Crystal & Symmetry & Case & measured & Functional & Remark & Result \\
\hline
YInN$_{2}$ & P4/mmm & - & - & PW91 & - & computed band gap E$_{g}$ 0.00 eV \\
WMoS4 & - & sheet, +2% uniaxial strain in its plane, at right angles to a shortest lattice vector, other dimensions held & - & vdW-DF-cx & - & computed lowest direct bandgap 1.598 eV \\
ordered Ba$_{0.5}$Ca$_{0.5}$FBr & R3m & - & - & PBEsol & - & directionally averaged hole effective mass (harmonic mean) 1.808 m_0 \\
InAlPBi & R3m & - & - & MACE-MPA-0 (machine-learned potential) & - & compression modulus 53 GPa \\
CaZn$_{2}$PBi & Pmmm & - & - & PBE & - & density of states within about 0.2 eV of the Fermi energy 0.201 states/eV per atom \\
ZnGaAlSe$_{4}$ & I$\bar{4}$ & - & - & r²SCAN & without LO-TO splitting & maximum zone-center phonon frequency (no LO-TO splitting) 367 cm^-1 \\
ordered Ge$_{0.875}$Si$_{0.125}$ & P3m1 & +1% isotropic strain within the (0001) plane & - & PBE & - & total energy per atom referenced to zero strain 2.112 meV/atom; mean biaxial stress (tension positive) 1.391 GPa \\
YScGaN$_{3}$ & Cm & +4.5% isotropic strain within the (001) plane & - & PBEsol & - & longest N–neighbour distance in the first coordination sphere 2.802 Å; out-of-plane strain ε$_{⊥}$ for the (001) orientation -3.036 % \\
BiSbTe3 & Cm & - & - & PET-MAD-S 1.6 (machine-learned potential) & doubtful: it includes the strain energy of another functional's geometry & ΔE$_{f}$ -0.13 eV atom⁻¹ \\
tetragonal BaTiO$_{3}$ & P4mm & uniaxial [110] strain of +2.4% & - & PBEsol & - & total energy per atom referenced to zero strain 5.879 meV/atom; axial stress under uniaxial loading (tensile positive) 6.234 GPa \\
In$_{3}$Ga$_{2}$Al$_{2}$As$_{7}$ & R3m & - & - & PET-OMat-S (machine-learned potential) & - & volume 26.2 Å³ per atom \\
Fe$_{2}$Co$_{3}$Pt & Cmmm & +1.6% isotropic strain within the (100) plane & - & PET-OMat-S (machine-learned potential) & - & total energy per atom referenced to zero strain 6.666 meV/atom; mean biaxial stress (tension positive) 5.282 GPa \\
Sb2O3 & P-3m1 & - & Sb2O3 (orthorhombic, Pccn): optical gap 3.3 eV & GW (G0W0@PBE) & - & computed lowest direct bandgap 0.998 eV \\
ordered SnS$_{0.5}$Se$_{1.5}$ & Pm & - & - & HSE06 & - & computed band gap E$_{g}$ 1.24 eV \\
W$_{2}$MoSi$_{4}$Ge$_{2}$ & C2 & -2.4% isotropic strain within the (001) plane & - & PBE & - & cell parameter a 4.571 Å; b 7.956 Å; lattice constant c 6.816 Å; crystal density 9.662 g/cc; average nearest-neighbor distance ⟨d$_{NN}$⟩ 2.602 Å; shortest bond length from W to its first coordination sphere 2.612 Å \\
LiSiNO & Pca2$_{1}$ & -3.6% axial strain along [010] at fixed cross-section & - & vdW-DF-C09 & - & effective mass of electrons 0.48 m_0 \\
YCo5 & P6/mmm & +2.25% biaxial strain in the (0001) plane & unstrained YCo5 (CaCu5 type, P6/mmm): ordered moment 1.74 μB (for Co, neutron diffraction) & PBE & - & density of states within about 0.2 eV of the Fermi energy 1.571 states/eV per atom; degree of spin polarisation around E$_{F}$ -78.55 %; largest on-site spin moment 1.567 μ_B \\
ordered Hf$_{0.5}$Zr$_{0.5}$GeO$_{4}$ & Pmmm & -1% isotropic strain within the (001) plane & - & PBE & - & volume 11.3 Å³ per atom \\
Mg$_{2}$TiSiO$_{6}$ & R3 & - & - & PBE & - & ΔE$_{f}$ -2.75 eV atom⁻¹ \\
LiNbO2 & P3m1 & at 2 GPa & - & PBE+D3(BJ) & - & cell parameter a 2.876 Å; lattice constant c 21.38 Å; crystal density 5.717 g/cc; average nearest-neighbor distance ⟨d$_{NN}$⟩ 2.054 Å; shortest bond length from O to its first coordination sphere 1.919 Å; longest O–neighbour distance in the first coordination sphere 2.150 Å \\
Al4P2AsSb & Pmm2 & +2% uniaxial strain along [010] & - & PBEsol0 & - & computed lowest direct bandgap 1.825 eV \\
1T-TiSe$_{2}$ & - & -1% isotropic strain within the (0001) plane & unstrained TiSe2 (P-3m1): volume 21.80 Å³/atom (diffraction) & LDA & - & volume 19.5 Å³ per atom \\
Mo$_{3}$SnTe$_{8}$ & Pmm2 & - & - & LDA & doubtful: it includes the strain energy of another functional's geometry & ΔE$_{f}$ -0.10 eV atom⁻¹ \\
TiTaC$_{2}$ & P4/mmm & - & - & SevenNet-l3i5 (machine-learned potential) & - & compression modulus 292 GPa \\